wurtzite CdSe (P63mc), -0.75% uniaxial strain along [11-20] | MACE-MPA-0 (machine-learned potential) | strain energy per atom: 0.193 meV/atom | axial stress under uniaxial loading (tensile positive): -0.274 GPa
Lu2AsPO8 (I-4m2, No. 119) | PBEsol | bulk modulus: 150 GPa
ordered Hg0.75Zn0.25S (R3m, No. 160) | r2SCAN (remark: without LO-TO splitting) | ω_max(Γ): 320 cm⁻¹
K2Te (P4/nmm, No. 129) | PBEsol | average volume per atom: 40.6 A^3/atom [experimental value: K2Te (Fm-3m): volume 46.50 Å³/atom (diffraction)]
HgZn2SeTe2 (Imm2, No. 44), [010] axis strained uniaxially by -0.5% | HSE06 | average volume per atom: 29.0 A^3/atom
Ba2ScSbO6 (Fm-3m) | PBEsol | calculated bandgap: 3.49 eV [experimental value: band gap 4.2 eV (powder, diffuse reflectance)]
ordered Ge1.5Sn1.5C (Cm, No. 8) | PET-OMat-S (machine-learned potential) | average volume per atom: 20.9 A^3/atom
BeCd2Te3 (Cc, No. 9) | PBEsol | average volume per atom: 29.4 A^3/atom
KAgO2 (C2/c, No. 15) | LDA (remark: doubtful: it includes the strain energy of another functional's geometry) | formation energy from the elements: -0.90 eV atom⁻¹
Ir5ZnAl4 (P4/mmm, No. 123) | PET-MAD-S 1.6 (machine-learned potential) | average volume per atom: 13.5 A^3/atom
Ge5Si2C (Cmm2), at 4 GPa | AM05 | mean density of states in a window of roughly ±0.2 eV centred on EF: 0.071 states/eV per atom
Ga5PBi3Sb (Imm2, No. 44) | optPBE-vdW | average volume per atom: 30.4 A^3/atom